Computed values

Task: estimate the r²SCAN result for Tl2AsBi (space group I-42d) (remark: without LO-TO splitting).
Answer: highest Γ-point phonon frequency 175 cm⁻¹

Task: estimate the PET-MAD-S 1.6 (machine-learned potential) result for AuIn3 (space group Pmm2) (remark: without LO-TO splitting).
Answer: highest Γ-point phonon frequency 131 cm⁻¹

Q: What does HSE give for AgSbSn (space group I4mm) (remark: doubtful: it relaxed to a cell whose proportions differ from the given one's by over 8%; without LO-TO splitting)?
A: The highest Γ-point phonon frequency is 107 cm⁻¹.

Q: What does GGA-PBEsol give for MgCdSn2Sb4 (space group I-4) (remark: without LO-TO splitting)?
A: The highest Γ-point phonon frequency is 254 cm⁻¹.

Q: What does r²SCAN give for GeSi4 (space group I-4m2) (at 1.5 GPa) (remark: without LO-TO splitting)?
A: The highest Γ-point phonon frequency is 510 cm⁻¹.

Task: estimate the r²SCAN result for ilmenite-type lithium niobate (biaxial ε_∥ = -1%, (11-20) plane) (remark: without LO-TO splitting).
Answer: highest Γ-point phonon frequency 791 cm⁻¹
Experimentally, unstrained LiNbO3 (R-3) has a highest zone-centre phonon of 738 cm⁻¹ (powder, Raman scattering).

Task: estimate the r²SCAN result for LaYO2 (space group R-3m) (remark: without LO-TO splitting).
Answer: highest Γ-point phonon frequency 567 cm⁻¹

Q: What does DFT-LDA give for CaScSe2 (space group P4/mmm) (remark: without LO-TO splitting)?
A: The highest Γ-point phonon frequency is 280 cm⁻¹.

Task: estimate the r²SCAN result for TlSbTeO6 (space group P312) (+2% biaxial strain parallel to (0001), zero out-of-plane strain) (remark: without LO-TO splitting).
Answer: highest Γ-point phonon frequency 654 cm⁻¹

Q: What does HSE give for GdCuOSe (space group P4/nmm) (+1.5% axial strain in the [100] direction) (remark: without LO-TO splitting)?
A: The highest Γ-point phonon frequency is 498 cm⁻¹.

Task: estimate the r²SCAN result for Zr3C2 (space group P-3m1) (remark: without LO-TO splitting).
Answer: highest Γ-point phonon frequency 562 cm⁻¹

Task: estimate the GGA-PBEsol result for CaBi2O6 (space group P-31m) (biaxial ε_∥ = +0.5%, (0001) plane) (remark: without LO-TO splitting).
Answer: highest Γ-point phonon frequency 557 cm⁻¹

Q: What does r²SCAN give for HfFe4Au (space group F-43m) (remark: without LO-TO splitting)?
A: The highest Γ-point phonon frequency is 369 cm⁻¹.

Q: What does HSE give for LaRu2Ge2 (space group I4/mmm) (on the lattice of LaCo2Ge2) (remark: without LO-TO splitting)?
A: The highest Γ-point phonon frequency is 324 cm⁻¹.

Q: What does r²SCAN give for HfCuSn (space group P63mc) (+1% uniaxial strain along [1-100]) (remark: without LO-TO splitting)?
A: The highest Γ-point phonon frequency is 207 cm⁻¹.

Q: What does MACE-MPA-0 (machine-learned potential) give for MgNi2Al (space group P4/mmm) (+0.75% axial strain in the [110] direction) (remark: without LO-TO splitting)?
A: The highest Γ-point phonon frequency is 301 cm⁻¹.